crystal; space group; case; experiment; functional; result
tantalum molybdenum selenide (TaMo2Se6); Cm, No. 8; -2.4% (001) biaxial strain; -; rev-vdW-DF2; "density of states within about 0.2 eV of the Fermi level 0.472 states/eV per atom; energy relative to the unstrained cell 16.12 meV/atom; mean in-plane stress, positive in tension -5.237 GPa"
stannite Cu2HgSnSe4; I-42m, No. 121; +2.4% (001) biaxial strain; unstrained Cu2HgSnSe4 (tetragonal, I-42m): band gap = 0.17 eV; HSE06 hybrid DFT; calculated smallest direct gap 0.203 eV
Cr; Im-3m; -; refractive index = 3.12 (at 550 nm); DFT (PBEsol); "reflectance at 589 nm 62.38 %; refractive index at 589 nm 4.453; refractive index at 193 nm 0.836"
intermetallic CuCo7; P-6m2, No. 187; -; -; HISS; calculated band gap 0.00 eV
V7Mo2; C2/m; -; -; r2SCAN meta-GGA; "lattice constant a 9.510 Å; lattice constant b 3.028 Å; lattice constant c 9.072 Å; density 7.333 g/cm³; mean distance to the nearest neighbour 2.591 Å; β of the conventional cell 108.1 °"
erbium aluminum hydride (ErAlH6); R-3m, No. 166; -; -; HSEsol; largest spin moment on one atom 2.935 μB
strontium copper antimonide (Sr2CuSb); Fm-3m, No. 225; in the Sr2AuSb lattice; -; WC; "shear modulus (Hill average) 22.80 GPa; Young's modulus (Hill average) 56.44 GPa; elastic constant C11 74.01 GPa; elastic constant C12 16.82 GPa; elastic constant C44 19.59 GPa"
MgGeO3; Pnma, No. 62; in the MgSiO3 lattice; unstrained MgGeO3 (Pbca): optical gap = 5.68 eV (polycrystal, 295 K, diffuse reflectance); mBJ; calculated smallest direct gap 6.413 eV
S; P3_221, No. 154; (11-20)-plane biaxial strain: +4.5%, cell clamped out of plane; -; r2SCAN+D3(BJ); "hole mass (harmonic mean over directions) 1.341 m_e; energy relative to the unstrained cell 23.57 meV/atom; mean in-plane stress, positive in tension 3.370 GPa"
TiSe; Pnma; +0.8% uniaxial strain along [001]; -; DFT (PBEsol); "density of states within about 0.2 eV of the Fermi level 0.551 states/eV per atom; energy relative to the unstrained cell 0.366 meV/atom; uniaxial stress, positive in tension 0.890 GPa"
titanium vanadium aluminum carbide (Ti5VAlC3); R3m, No. 160; [0001] axis strained uniaxially by +1%; -; BEEF-vdW; net moment 0.04 μB/atom
CaIn2GeO6; R-3, No. 148; -; -; r2SCAN meta-GGA; bulk modulus 107 GPa
C6H3I3; C2/c, No. 15; -; -; r2SCAN+D3(BJ)+SOC; volume 18.8 Å³/atom
Ag3InP2O8; C2/m, No. 12; -; -; DFT (PBEsol); volume 12.7 Å³/atom
tetragonal TiRh; -; [001] axis strained uniaxially by -3%; -; DFT (PBEsol); "mean Fermi velocity 3.392 10⁵ m/s; uniaxial stress, positive in tension -2.967 GPa"
Fe3Co3Ni; I4mm; +2.4% biaxial strain in the (110) plane; -; r2SCAN meta-GGA; "spin polarisation near the Fermi level -60.93 %; largest spin moment on one atom 2.921 μB; energy relative to the unstrained cell 2.542 meV/atom; mean in-plane stress, positive in tension 1.411 GPa"